First-principles data

monoclinic Y₄BNS₂ [#10] / GGA-PBEsol / mean density of states in a window of roughly ±0.2 eV centred on EF 0.215 states/eV per atom / shear modulus (VRH average) 72.51 GPa / Young's modulus (Voigt–Reuss–Hill average) 177.7 GPa / νH 0.225 / polycrystalline P-wave velocity 6.383 km s⁻¹ / polycrystalline shear wave velocity 3.802 km s⁻¹
LaAgZnIn [F-43m] / vdW-DF3-opt2 / mean density of states in a window of roughly ±0.2 eV centred on EF 0.406 states/eV per atom / average band velocity magnitude at EF 7.880 10⁵ m/s
L12 ScIr3 [Pm-3m] / LDA / mean density of states in a window of roughly ±0.2 eV centred on EF 0.995 states/eV per atom / average band velocity magnitude at EF 4.181 10⁵ m/s
TaMoSi2As2 [P4mm] / HSE06 / mean density of states in a window of roughly ±0.2 eV centred on EF 0.242 states/eV per atom
tetragonal KNaTl₂Si₂ [#99] / r²SCAN (remark: doubtful) / mean density of states in a window of roughly ±0.2 eV centred on EF 0.251 states/eV per atom
MgPt6Ag [Fm-3m] / WC (remark: doubtful) / mean density of states in a window of roughly ±0.2 eV centred on EF 0.845 states/eV per atom
D022 Pd₃In, (110) biaxial strain, ε = +1% / GGA-PBEsol / mean density of states in a window of roughly ±0.2 eV centred on EF 0.455 states/eV per atom / average band velocity magnitude at EF 5.847 10⁵ m/s / E(ε) − E(0) 2.157 meV/atom / mean biaxial stress (tension positive) 2.189 GPa
cubic Mn₃Sn [#225] / r2SCAN+rVV10 (remark: not the ground state) / mean density of states in a window of roughly ±0.2 eV centred on EF 0.781 states/eV per atom / average band velocity magnitude at EF 3.842 10⁵ m/s / DOS spin polarization near EF -53.82 % / maximum local spin moment 3.916 μ_B [lab value: Mn3Sn (P63/mmc): ordered moment = 2.54 μB (single crystal, for Mn, single-crystal neutron diffraction at 300 K)]
tetragonal V₄GaPb [#123] / r²SCAN / mean density of states in a window of roughly ±0.2 eV centred on EF 0.592 states/eV per atom
Cu7Ga [Fm-3m], on the lattice of Cu7Si / GGA-PBEsol (remark: doubtful: the k-mesh, or the interpolation on it, may be too coarse) / mean density of states in a window of roughly ±0.2 eV centred on EF 0.252 states/eV per atom
hexagonal HfTiCu₄Al₂ [#187] / BEEF-vdW / mean density of states in a window of roughly ±0.2 eV centred on EF 0.405 states/eV per atom
Ba2CoAgC [P4/mmm] / vdW-DF2 / mean density of states in a window of roughly ±0.2 eV centred on EF 0.675 states/eV per atom
CrB-type VB [Cmcm], -2.4% uniaxial strain along [010] / MN12-L / mean density of states in a window of roughly ±0.2 eV centred on EF 0.267 states/eV per atom / average band velocity magnitude at EF 4.018 10⁵ m/s
ScZr3N4 [Cmmm] / rVV10 / mean density of states in a window of roughly ±0.2 eV centred on EF 0.309 states/eV per atom
tetragonal MgAu₅As [#123], at the lattice parameters of MgPt₅As / PBEsol+SOC (remark: doubtful) / mean density of states in a window of roughly ±0.2 eV centred on EF 0.264 states/eV per atom
tetragonal Ni₂CuAl [#139], (001) plane strained biaxially by +1%, remaining dimensions unchanged / HSE06 / mean density of states in a window of roughly ±0.2 eV centred on EF 0.215 states/eV per atom / average band velocity magnitude at EF 10.17 10⁵ m/s / E(ε) − E(0) 2.618 meV/atom / mean biaxial stress (tension positive) 3.510 GPa
Lu2Zn2Al4SiGe [Amm2], on the lattice of La2Zn2Al4SiGe / r²SCAN / mean density of states in a window of roughly ±0.2 eV centred on EF 0.499 states/eV per atom
tetragonal Zr₂N [#136] / GGA-PBEsol / mean density of states in a window of roughly ±0.2 eV centred on EF 0.511 states/eV per atom
V2Pd [Fmmm] / rev-vdW-DF2 / mean density of states in a window of roughly ±0.2 eV centred on EF 1.044 states/eV per atom / average band velocity magnitude at EF 3.110 10⁵ m/s
hexagonal Sc₂N [#186], (112̄0) plane strained biaxially by +3.6%, remaining dimensions unchanged / OFR2 / mean density of states in a window of roughly ±0.2 eV centred on EF 0.814 states/eV per atom / E(ε) − E(0) 28.90 meV/atom / mean biaxial stress (tension positive) 7.814 GPa
monoclinic MoNi [#11] / r²SCAN / mean density of states in a window of roughly ±0.2 eV centred on EF 0.869 states/eV per atom / shear modulus (VRH average) 91.25 GPa / Young's modulus (Voigt–Reuss–Hill average) 244.8 GPa / νH 0.342 / polycrystalline P-wave velocity 6.169 km s⁻¹ / polycrystalline shear wave velocity 3.026 km s⁻¹
tetragonal Ti₂SiSn [#119] / rSCAN / mean density of states in a window of roughly ±0.2 eV centred on EF 0.775 states/eV per atom / average band velocity magnitude at EF 3.159 10⁵ m/s
rhombohedral ZrNb₃C₃ [#160], 3 GPa / GGA-PBEsol (remark: doubtful: the average over energy may be far from the value at the Fermi level itself, and can even change the other way) / mean density of states in a window of roughly ±0.2 eV centred on EF 0.599 states/eV per atom
Hf4IrAu [P4/mmm], +3% uniaxial strain along [001] / HSE06 / mean density of states in a window of roughly ±0.2 eV centred on EF 0.343 states/eV per atom / uniaxial stress (tension positive) 3.712 GPa
monoclinic LiAgAsCl₆ [#5] / r2SCAN+SOC (remark: doubtful: the average over energy may be far from the value at the Fermi level itself, and can even change the other way) / mean density of states in a window of roughly ±0.2 eV centred on EF 0.448 states/eV per atom
orthorhombic WAl₂ [#63] / optB88-vdW / mean density of states in a window of roughly ±0.2 eV centred on EF 0.246 states/eV per atom
tetragonal SrIn₄ [#139] / r2SCAN+rVV10 / mean density of states in a window of roughly ±0.2 eV centred on EF 0.217 states/eV per atom
tetragonal BaMn₂Sb₂ [#139] / HSE06 (remark: not the ground state; doubtful: it relaxed to a cell whose proportions differ from the given one's by over 8%) / mean density of states in a window of roughly ±0.2 eV centred on EF 0.133 states/eV per atom / DOS spin polarization near EF -15.15 % / maximum local spin moment 4.642 μ_B [lab value: ordered moment = 3.83 μB (for Mn, at 6 K, by neutron diffraction, on a single crystal)]
rhombohedral V₂WB₆ [#166] / rMS-RPBEl / mean density of states in a window of roughly ±0.2 eV centred on EF 0.430 states/eV per atom
tetragonal YFe₂P₂ [#139], at the lattice parameters of YRu₂P₂ / HSE12s / mean density of states in a window of roughly ±0.2 eV centred on EF 0.237 states/eV per atom
Sn2PbSi [I-42d], +1% uniaxial strain along [110] / AM05 / mean density of states in a window of roughly ±0.2 eV centred on EF 0.082 states/eV per atom
WC-type MoP / rVV10 / mean density of states in a window of roughly ±0.2 eV centred on EF 0.431 states/eV per atom / average band velocity magnitude at EF 5.731 10⁵ m/s